Computed values

With DFT (PBEsol), we obtain for ordered Ge0.5Sn0.5O (space group Cm, #8) a volumetric mass density of 6.039 g/cm^3, a mean NN distance of 2.114 Å and an average distance from Ge to its 4 nearest neighbors of 2.084 Å.
With DFT-LDA, we obtain for a thin (001)-oriented layer of Mg2ZnO3 (~9 Å thick ({110} of the parent cubic lattice), outermost Mg replaced by Cd) a computed minimum vertical band gap of 0.180 eV.
Calculations on H at the C position (H_C) in CSi3 (space group R-3m, #166) (substituted fraction x = 1/8) with DFT (r2SCAN) yield an a of 3.365 Å, a lattice parameter c of 35.15 Å, an average distance from the impurity site to the 4 nearest atoms of 2.079 Å and a ΔV_atom/V_atom of -2.126 %.
Experimentally, Ge (Fd-3m) has a volume of 22.63 Å³/atom (diffraction). Calculations on Ge with DFT (r2SCAN) yield a volume of 23 Å³/atom.
With PET-OMat-S (machine-learned potential), we obtain for Li2Ag2Sn2SbAs3 (space group Fmm2, #42) a bulk elastic modulus of 44 GPa.
Calculations on BaSr3Zr2Sn2O12 (space group I4mm, #107) with MACE-MPA-0 (machine-learned potential) yield a ΔHf of -2.8 eV per atom.
With rev-vdW-DF2, we obtain for GeSb2S4 (space group R3m, #160) an a of 3.864 Å and a lattice parameter c of 37.65 Å.
With DFT (r2SCAN), we obtain for BiSbS3 (space group Cm, #8) an average electron effective mass of 0.29 m0.
Calculations on a ZrTaC2(10-10) slab (space group R-3m, #166) (5.6 Å thick film) with DFT (PBE) yield a specific surface energy of 3.5 J/m^2.
With DFT (PBEsol), we obtain for a neutral Sn vacancy (V_Sn) in GeSi2C2Sn (space group P3m1, #156) (24-atom supercell, referenced to the pure elements) a formation energy of 3.8 eV.
Calculations on a neutral native Ca interstitial (Ca_i) in CaAg (space group Cmcm, #63) (24-atom supercell) with r2SCAN+D3(BJ) yield a DOS near EF (about ±0.4 eV) of 0.545 states/eV per atom.
Calculations on an ordered TiSi0.5Ge0.5(1 0 0) slab (space group C2/m, #12) (4.4 Å thick film) with DFT (PBEsol) yield a specific surface energy of 1.1 J/m^2.
Calculations on a TaWGe2Si2(0 1 0) slab (space group Amm2, #38) (7.0 Å thick film) with DFT (PBE) (remark: doubtful: it includes the strain energy of another functional's geometry) yield a specific surface energy of 1.9 J/m^2.
With DFT (PBE), we obtain for a neutral O vacancy (V_O) (site 2 of 4) in CsInMoWO8 (space group P3m1, #156) (36-atom supercell, referenced to the pure elements) a formation energy of 4.6 eV.
With MS2, we obtain for the (001) surface of WMo2Si6 (space group C222) (19.9 Å film) a workfunction of 4.2 eV.
Calculations on K2PdBrCl3 (space group Amm2, #38) with DFT-LDA (remark: doubtful) yield a harmonic mean of the directional hole effective masses of 3.236 m0.
Measurements on AlP (F-43m) find a band gap of 2.43 eV (zinc blende, 298 K). Calculations on B3 AlP with RPBE yield a computed bandgap of 1.7 eV.
Calculations on PtCo3 (space group Cmmm) with EAM (force field) yield a volume of 12 Å³/atom.
Experimentally, AgReO4 (I41/a) has a volume of 14.18 Å³/atom (297 K, diffraction). With SevenNet-0+D3(BJ) (machine-learned potential), we obtain for AgReO4 (space group I41/a, #88) a volume of 14 Å³/atom.
Calculations on ordered Si0.5Ge0.25Sn0.25 (space group P3m1, #156) with PET-OMAD-S (machine-learned potential) yield a volume of 24 Å³/atom.
With DFT (r2SCAN), we obtain for Se at the P position (Se_P) (next to 3 Ga and 1 In) in In2Ga2P3As (space group R3m, #160) (substituted fraction x = 1/12) a computed largest energy gap near the Fermi level of 0.377 eV and a computed HOMO-LUMO energy gap ΔEHL of 0.000 eV.
With rev-vdW-DF2, we obtain for an atomically thin sheet of rucklidgeite (PbBi2Te4) (2-layer-thick film) a CBM depth below vacuum of 4.6 eV.
Calculations on a TiN(1 1 0) slab (10.4 Å thick film) with PET-MAD-S 1.6 (machine-learned potential) yield a specific surface energy of 3.1 J/m^2.
Calculations on Cs2AgTiF6 (space group Fm-3m, #225) with RPBE yield a computed bandgap of 0.0 eV.
Calculations on N substituting for C in CaC2-II (space group C2/c) (1 in 16) with DFT (PBEsol) yield a substitution energy of -1.8 eV.
Calculations on TiNbN2 (space group P3m1, #156) with DFT (PBE) yield a softest optical mode frequency at q = 0 (negative if unstable) of 136.5 cm-1.
Experiment gives K2SiF6 (Fm-3m) a = 8.184 Å (hieratite, X-ray powder diffraction). With DFT (r2SCAN), we obtain for hieratite (K2SiF6) an a of 8.016 Å.
Calculations on a neutral Nb vacancy (V_Nb) in ScNbB2 (space group Pmn21, #31) (32-atom supercell) with DFT-LDA yield a DOS near EF (about ±0.4 eV) of 0.593 states/eV per atom.
With PW91, we obtain for a thin (010)-oriented layer of TaW (~9 Å thick ({110} of the parent cubic lattice), outermost Ta replaced by Mo) a computed bandgap of 0.0 eV.
Calculations on ordered Ga0.8Al0.2As (space group R3m, #160) with DFT (PBE) yield an a of 4.064 Å, a lattice parameter c of 49.72 Å, a volumetric mass density of 4.768 g/cm^3, a mean NN distance of 2.486 Å and a closest atom–atom distance of 2.483 Å.
With DFT (PBEsol), we obtain for an AgCuSn(1 0 0) slab (space group I4/mmm, #139) (8.2 Å thick film) a DOS near EF (about ±0.2 eV) of 0.385 states/eV per atom.
With PET-MAD-S 1.6 (machine-learned potential), we obtain for Hf3TaTi4Si8 (space group Pm) a ΔHf of -0.8 eV per atom.